First-principles data

Experimentally, unstrained HfN (Fm-3m) has a band gap of 0 eV (a metal, no gap). At the optB86b-vdW level, rock-salt hafnium mononitride in Fm-3m (ε = +3% along [001], all other strain components zero) shows a calculated energy band gap of 0.00 eV.
Measurements on YTaO4 (P2/c) find an optical gap of 5.1 eV (at an unstated temperature, from absorption and luminescence, on a powder). At the hybrid DFT (HSE06) level, M'-yttrium tantalate shows a calculated energy band gap of 5.65 eV.
According to hybrid DFT (HSE06), ordered Hf0.75Zr0.25N in P4/mmm has a calculated energy band gap of 0.00 eV.
According to HSE06@PBE, Tl3TaO4 in I-43m has a calculated energy band gap of 3.35 eV.
In the lab, unstrained BN (hexagonal (h-BN), P63/mmc) shows a band gap of 5.8 eV (reflection). At the HSE06@PBE level, wurtzite boron nitride (-2.4% (10-10) biaxial strain) shows a calculated energy band gap of 6.45 eV.
At the DFT (PBE) level, LiScS2 in R-3m shows a calculated energy band gap of 1.43 eV.
At the DFT (PBE) level, BeCdSSe in P3m1 (-3.6% biaxial strain in (0001), no Poisson relaxation) shows a calculated energy band gap of 0.83 eV.
According to DFT (PBEsol), Pb2SnS3 in I4/mmm (constrained to the Pb2SnSe3 lattice) (remark: doubtful: the gap is so narrow that the bands may be crossed or inverted) has a calculated energy band gap of 0.14 eV.
Experimentally, unstrained LiBaF3 (Pm-3m) has a band gap of 9.8 eV. At the HSE06@PBE level, LiBaF3 in Pm-3m (+1% uniaxial strain along [001]) shows a calculated energy band gap of 8.81 eV.
At the GW (G₀W₀@PBE) level, antifluorite lithium telluride (pressure: 3 GPa) shows a calculated energy band gap of 3.46 eV.
At the DFT (r2SCAN) level, VZrCSi in P4/mmm (constrained to the HfZrCSi lattice) shows a calculated energy band gap of 0.00 eV.
Experimentally, CsAu (Pm-3m) has an optical gap of 2.6 eV (CsCl type, 298 K). According to revPBE, CsAu in Pm-3m has a calculated energy band gap of 0.96 eV.
At the DFT-LDA level, Ru2Si in P-62m shows a calculated energy band gap of 0.00 eV.
In experiments on unstrained SiC (β (cubic, 3C), F-43m), the band gap is 2.3 eV. According to DFT-LDA, 3C-silicon carbide (ε = +2% along [110], all other strain components zero) has a calculated energy band gap of 1.22 eV.
When unstrained ZnTe (cubic, F-43m) is measured, the band gap is 2.26 eV (300 K). At the DFT (PBE) level, zinc-blende ZnTe (-1% (110) biaxial strain) shows a calculated energy band gap of 1.33 eV.
Experimentally, Ti3Sb (Pm-3n) has a band gap of 0 eV (a metal, no gap). According to PW91, cubic Ti3Sb has a calculated energy band gap of 0.00 eV.
As measured, unstrained ZnS (zincblende, F-43m) has a band gap of 3.66 eV (300 K). According to HSE06@PBE, zinc-blende ZnS (uniaxial strain ∥ [110]: -1%) has a calculated energy band gap of 3.39 eV.
At the DFT-LDA level, rorisite (CaFCl) shows a calculated energy band gap of 5.63 eV.
In experiments on BaS (Fm-3m) at ambient pressure, the optical gap is 3.88 eV (at an unstated temperature). According to PBE0, rock-salt BaS in Fm-3m (at 2 GPa) has a calculated energy band gap of 3.81 eV.
As measured, unstrained CdTe (F-43m) has a band gap of 1.45 eV (bulk). At the RPBE level, zinc-blende CdTe in F-43m (+1% biaxial strain in the (001) plane) shows a calculated energy band gap of 0.76 eV.
At the WC level, B2AsSb in R3m (pressure: 8 GPa) shows a calculated energy band gap of 0.53 eV.
At the optB88-vdW level, Sr2ZnN2 in I4/mmm shows a calculated energy band gap of 0.86 eV.
According to r2SCAN+rVV10, ScNi in Pm-3m (pressure: 8 GPa) has a calculated energy band gap of 0.00 eV.
As measured, VB2 (P6/mmm) at ambient pressure has a band gap of 0 eV (a metal, no gap). According to DFT-LDA, AlB2-type vanadium diboride in P6/mmm (pressure: 10 GPa) has a calculated energy band gap of 0.00 eV.